Crystal	Space group	Case	Method	Remark	Result	measured
Al2 Ni3 Pt3	Pmmm, orthorhombic	-	PBE	-	density of states N(E) averaged over approximately E_F ± 0.2 eV 0.763 states/eV per atom; spin polarization near the Fermi level -32.97 %; max. atomic spin moment m_s 0.393 μB	-
ordered Cd₀.₅Hg₀.₅I₂	-	2D sheet	PBE+D3	-	calculated minimum direct band gap 1.505 eV	-
Co1 F6 Li1 Zn1	P4₂nm, tetragonal	-	PBE+U	-	magnetic moment per atom 0.44 μB/atom	-
Mo1 Se1 Te1	R3m, rhombohedral	-	LDA	-	formation enthalpy -0.50 eV atom⁻¹	-
Co3 Ni5 Si8	Pm, monoclinic	-	SevenNet-l3i5 (machine-learned potential)	-	formation enthalpy -0.53 eV atom⁻¹	-
Ge2 N4 Si1	R3m, rhombohedral	-	PBEsol	-	cell volume per atom 9.4 A^3/atom	-
NbRuN2	P-6	at 6 GPa	PBEsol	-	volume strain ε_V -1.858 %	-
Cd2 Ge1 O6 W1	R3, rhombohedral	-	LAK	-	calculated minimum direct band gap 1.700 eV	-
2H-metallic silver	-	-	PBE	-	cell volume per atom 17.9 A^3/atom	volume = 17.81 Å³/atom (diffraction)
Bi1 Pb1 Sb1 Te4	I-4m2, tetragonal	-	MACE-MPA-0 (machine-learned potential)	-	cell volume per atom 36.1 A^3/atom	-
Pd1 Pt3	Fm-3m, cubic	-	PBE	-	density of states N(E) averaged over approximately E_F ± 0.2 eV 0.957 states/eV per atom; ⟨v_F⟩ 4.706 10⁵ m/s	-
BeCdZnS3	P3m1	-	HSE06@PBE	-	calculated minimum direct band gap 2.771 eV	-
ordered Ga₀.₇₅Al₀.₂₅N	P-43m, cubic	-	rSCAN	-	calculated electronic band gap 2.82 eV	Ga0.75Al0.25N (alloy, P63mc): band gap = 3.95 eV (film, 106 nm, 300 K, spectroscopic ellipsometry)
Ag2 Gd1 Zn9	P6₃/mmc, hexagonal	-	PBE+U	-	max. atomic spin moment m_s 6.960 μB	-
NiAs-type chromium monoarsenide	-	-	PET-OMat-S (machine-learned potential)	-	cell volume per atom 16.5 A^3/atom	CrAs (Pnma): volume = 15.57 Å³/atom (diffraction)
Cu1 Ir1 Mo1 W1	Pmm2, orthorhombic	-	PBE	doubtful: it includes the strain energy of another functional's geometry	formation enthalpy -0.01 eV atom⁻¹	-